Calculated properties

formula; space group; case; experiment; method; calculated band gap [eV]
W₃ReS₈; P6̄m2, no. 187; pressurized to 0.5 GPa; -; SCAN; 0.00
alpha-boron; R3̄m, no. 166; -; B (phase not stated): band gap 1.56 eV; GW (G₀W₀@PBE); 1.90
Ba₃ZrTi₂O₉; Pmm2, no. 25; ε_[001] = -2%, uniaxial; -; hybrid DFT (HSE06); 3.61
ordered Mg₀.₅Zn₀.₅O; Pmn2₁, no. 31; +0.8% (001) biaxial strain; Mg0.5Zn0.5O (alloy): band gap 4.5 eV (film); AM05; 1.99
Ge₂HfSiN₄O₂; P1, no. 1; ε_[010] = +1%, uniaxial; -; HSE06@PBE; 4.19
indium niobate; Cmmm, no. 65; -; -; PBEsol0; 4.28
NaCl-type rubidium bromide; -; -; optical gap 6.6 eV (lowest absorption peak); GW (G₀W₀@PBE); 7.00
ordered MgS₀.₆Se₀.₄; R3m, no. 160; -; -; DFT (PBE); 2.68
MoAg; Cmmm, no. 65; -2% (100) biaxial strain; -; DFT (PBE); 0.00
cubic potassium silicofluoride; -; +2% (001) biaxial strain; unstrained K2SiF6 (Fm-3m): optical gap 9.6 eV (powder, 7.3 K, exciton peak in synchrotron VUV luminescence excitation spectrum); B3LYP; 9.42
alpha-sodium metaaluminate; -; -; -; HSE06@PBE; 6.46
lanthanum aluminum oxide; Imma, no. 74; -; LaAlO3 (perovskite, R-3c): band gap 5.6 eV; DFT (PBEsol); 3.73
CdI2-type magnesium bromide; P3̄m1, no. 164; -; band gap 8.2 eV; DFT (LDA); 4.03
PbSn₄Te₅; I4/mmm, no. 139; -; -; hybrid DFT (HSE06); 0.20
ordered Cd₀.₅Zn₀.₅Te; R3m, no. 160; -; -; DFT (r2SCAN); 1.22
FeIr₂Sn₃; Cmmm, no. 65; lattice parameters set to FeCo₂Sn₃ values; -; DFT (LDA); 0.00
K₄PbI₆; Pbam, no. 55; ε_[001] = +2%, uniaxial; -; HSE06@PBE; 3.76
ZrPCl; P3m1, no. 156; -; -; LDA (VWN); 1.66
ordered Ge₂.₅Si₀.₅N₄; I4̄, no. 82; [100], [001] shear strain component = +4.5%; -; DFT (PBEsol); 1.76
Ti₃CN₂; P3̄m1, no. 164; +1.5% (112̄0) biaxial strain; -; DFT (PBEsol); 0.00
NaAgI₂O₆; Pc, no. 7; -; -; DFT (PBEsol); 2.12
Sn2GeSiO8; Pmmm; +3% shear strain between [010] and [100]; -; DFT (PBE); 1.17
rock salt silver(I) chloride; -; -; band gap 3.2 eV (rock-salt, 300 K, indirect); HSE06@PBE; 2.35
ordered AlP₀.₄As₀.₆; R3m, no. 160; -; -; HSEsol; 1.97